Computed values

HSE06 predicts that the (100) Ag₂CdS₄Si surface (#121) (film thickness 13.8 Å) has a calculated band gap of 1.70 eV. When bulk Ag2CdS4Si (Pmn21) is measured, the band gap is 2.56 eV (powder, diffuse reflectance).
r2SCAN+SOC predicts that the (311) fluorite-type platinum dialuminide surface (#225) (film thickness 3.6 Å) (remark: doubtful: it includes the strain energy of another functional's geometry) has a surface energy of 1.85 J/m2.
HISS gives Co4Pt3Ni (Immm) a magnetic moment of 1.26 μB/atom.
HSE06 predicts that a neutral Nb vacancy in Ta2Nb2Mn (I4/mmm) (25-atom cell, from the pure elements) (remark: doubtful: it includes the strain energy of another functional's geometry) has a formation energy of 2.99 eV.
PBEsol predicts that Al₄AsGa₈PSb₁₀ (#8) has a formation energy of -0.13 eV/atom.
r2SCAN gives iron on the cobalt site (site 2 of 2) in cobalt pyroborate (Co₂B₂O₅) (#2) (1 in every 8 substituted) a net spin moment of the cell of 25 μB and a largest spin moment on one atom of 3.559 μB.
r2SCAN gives Li substituting for Ga in Hf2TiGa2 (P4/mbm) (1 in 12) a density of states within about 0.4 eV of the Fermi level of 0.608 states/eV per atom, a spin polarisation near the Fermi level of 5.64 %, a net spin moment of the cell of 13.54 μB and a largest spin moment on one atom of 1.290 μB.
PET-OMat-S (machine-learned potential) gives TiVWFe5Co4 (P1) a shear modulus (Hill average) of 63.14 GPa, a Young's modulus (Hill average) of 148.1 GPa, a highest zone-centre vibration of the computed cell of 313.4 cm⁻¹, an energy of mixing from TiVWCo9 and TiVWFe9 in the R3m structure of 2.595 meV/atom, a Poisson's ratio (Hill average) of 0.172 and a longitudinal speed of sound in a polycrystal of 4.080 km/s.
HSE06 gives the (0001) hcp elemental tin surface (#194) (film thickness 10.7 Å) a work function of 4.25 eV. Measurements on Sn (phase not stated) find a work function of 4.42 eV (polycrystal, less well substantiated, contact potential difference).
PBEsol+D3(BJ) predicts that the (110) surface of cubic Rb3Bi (Fm-3m) (15.8 Å film) has a calculated band gap of 0.00 eV.
LDA gives the neutral antimony vacancy (site 5 of 6) in AlAs₂Ga₇Sb₆ (#6) (relative to the pure elements, supercell of 32 atoms) (remark: doubtful: it includes the strain energy of another functional's geometry) a formation energy of 2.88 eV.
HSE06 predicts that delafossite AgO₂Sc (#166) has a volume of 13.9 Å³/atom.
HSE06 gives a neutral scandium-on-indium antisite in Al₆InN₈Sc (#156) (supercell of 64 atoms) a calculated widest gap near the Fermi level of 3.308 eV and a calculated gap between filled and empty levels of 3.308 eV.
PBEsol predicts that tin on the zirconium site (6-fold site) in AlC₂Zr₃ MAX phase (#194) (1 in every 18 substituted) has a density of states within about 0.4 eV of the Fermi level of 0.318 states/eV per atom.
r2SCAN+D3(BJ) predicts that MoO₁₂Y₆ (#148) has a mean electronic relative permittivity of 4.466 and a long-wavelength refractive index (mean over directions) of 2.113.
optB88-vdW gives neutral interstitial hydrogen in Ag₂In₉Sr₃ (#12) (relative to the pure elements, supercell of 28 atoms) (remark: doubtful: it includes the strain energy of another functional's geometry) a formation energy of 0.34 eV.
SevenNet-0 (machine-learned potential) gives Sn2Bi3InSe8 (C2/m) a bulk modulus of 20 GPa.
r2SCAN+rVV10 gives the (110) GaReSi surface (#129) (film thickness 9.0 Å) (remark: doubtful: it includes the strain energy of another functional's geometry) a surface energy of 2.44 J/m2.
r2SCAN predicts that the (11-20) surface of La6RhCo2 (P-31m) (13.9 Å film) has a mean distance to the nearest neighbour of 2.636 Å, a distance between the film's outermost nuclei of 12.40 Å and a shortest distance between two atoms of 2.290 Å.
r2SCAN predicts that neutral interstitial lithium in Al₄AsN₂P (#156) (supercell of 32 atoms) has a density of states within about 0.4 eV of the Fermi level of 0.124 states/eV per atom.
r2SCAN predicts that a neutral B vacancy in Al2BP2As (P3m1) (54-atom cell) has a net spin moment of the cell of 1 μB and a largest spin moment on one atom of 0.093 μB.
PBEsol gives Ag substituting for Au (site 1 of 4) in Au4In3Sn3 (P3m1) (1 in 12) a density of states within about 0.4 eV of the Fermi level of 0.362 states/eV per atom.
r2SCAN+D3(BJ) predicts that the (100) FNbO₃Rb₂ surface (#107) (film thickness 4.0 Å) has an ionization potential of 4.68 eV.
HSE06 predicts that a slab model of the (110) surface of Hf₃RuZn₂ (around 9 angstroms thick, outermost ruthenium swapped out for osmium) has a density of states within about 0.2 eV of the Fermi level of 0.543 states/eV per atom.